Calculated properties

| compound | space group | system | method | remark | result | experiment |
|---|---|---|---|---|---|---|
| WMoO6 | P4mm | +2% biaxial strain in the (001) plane | HSE06@PBE | - | calculated smallest direct gap 1.775 eV | - |
| hexagonal ordered TiTe0.25S0.75 | P-6m2 | - | PBE+U | - | density of states within about 0.2 eV of the Fermi level 0.583 states/eV per atom | - |
| NaCuAlS3 | Imm2 | - | MACE-MPA-0 (machine-learned potential) | without LO-TO splitting | highest zone-center phonon frequency 409 cm⁻¹ | - |
| orthorhombic Cd3SeTe2 | Imm2 | with the lattice vectors of Hg3SeTe2 | LDA | - | bulk modulus 45 GPa | - |
| tetragonal ordered Hf0.75Zr0.25O2 | I-42m | biaxial ε_∥ = +1%, (001) plane | PBE | - | volume 11.5 Å³ per atom | - |
| BiSbSe3 | - | two-dimensional crystal | LDA | doubtful | ionization potential 5.68 eV | - |
| tetragonal CuRu2 | P4/mmm | - | SevenNet-l3i5 (machine-learned potential) | - | volume 16.3 Å³ per atom | - |
| triclinic ReMnS4 | P-1 | [001] axis strained by -2.25%, remaining dimensions unchanged | PBE+D3(BJ) | doubtful | hole mass (harmonic mean over directions) 1.387 m_e | - |
| hexagonal LaCl3 | - | - | PW91 | - | volume 26.6 Å³ per atom | - |
| cubic CdBa3F8 | Pm-3m | - | PET-MAD-S 1.6 (machine-learned potential) | - | bulk modulus 67 GPa | - |
| rhombohedral ordered Zn3Sb1.5As0.5 | R-3m | - | PBEsol | - | density of states within about 0.2 eV of the Fermi level 0.275 states/eV per atom | - |
| hexagonal Zr3As | P6_3/mmc | - | PBEsol | - | density of states within about 0.2 eV of the Fermi level 1.056 states/eV per atom | - |
| trigonal ordered MgS0.5Se0.5 | P3m1 | +1% uniaxial strain parallel to [0001] | r²SCAN+D3(BJ) | - | volume 24.2 Å³ per atom | - |
| La2AuAgAl6 | P4mm | -2% uniaxial strain along [010] | PBEsol | - | density of states within about 0.2 eV of the Fermi level 0.257 states/eV per atom; energy relative to the unstrained cell 3.134 meV/atom; uniaxial stress, positive in tension -2.529 GPa | - |
| Na4SSe | P4/mmm | +2% biaxial strain in the (001) plane, other dimensions held | r²SCAN+D3(BJ) | doubtful | hole mass (harmonic mean over directions) 0.973 m_e | - |
| rhombohedral TiW4 | R-3m | - | LAK | - | calculated band gap 0.00 eV | - |
| monoclinic Al2Sc3YN6 | C2 | biaxial ε_∥ = -2%, (001) plane | HSEsol | - | calculated band gap 1.48 eV | - |
| trigonal MoWSe3Te | P3m1 | -0.8% uniaxial strain parallel to [0001] | PET-OMAD-S+D3(BJ) (machine-learned potential) | - | energy relative to the unstrained cell 0.322 meV/atom; uniaxial stress, positive in tension -0.682 GPa | - |
| cubic GeCr2O4 | Fd-3m | - | SevenNet-l3i5 (machine-learned potential) | not the ground state | lowest optical phonon at the zone centre (negative if imaginary) 128.7 cm⁻¹ | - |
| tetragonal ZnPbS2 | I4/mcm | - | r2SCAN | - | formation energy -0.66 eV per atom | - |
| ZrSe2 | - | two-dimensional crystal, uniaxial ε = -2.4% along the shortest lattice translation | GLLB-SC | - | calculated band gap 0.72 eV | - |
| rhombohedral ordered AlP0.5As0.5 | R3m | biaxial ε_∥ = -0.5%, (0001) plane | PBEsol | - | volume 21.5 Å³ per atom | - |
| delta-SnAu | P6_3/mmc | +1% uniaxial strain parallel to [11-20] | PET-MAD-S 1.6 (machine-learned potential) | - | volume 23.0 Å³ per atom | unstrained SnAu (P63/mmc): volume = 22.35 Å³/atom (diffraction) |
| cubic Cu3Ru5 | Im-3m | - | PBE | - | density of states within about 0.2 eV of the Fermi level 1.397 states/eV per atom; spin polarisation near the Fermi level 48.85 %; largest spin moment on one atom 1.158 μB | - |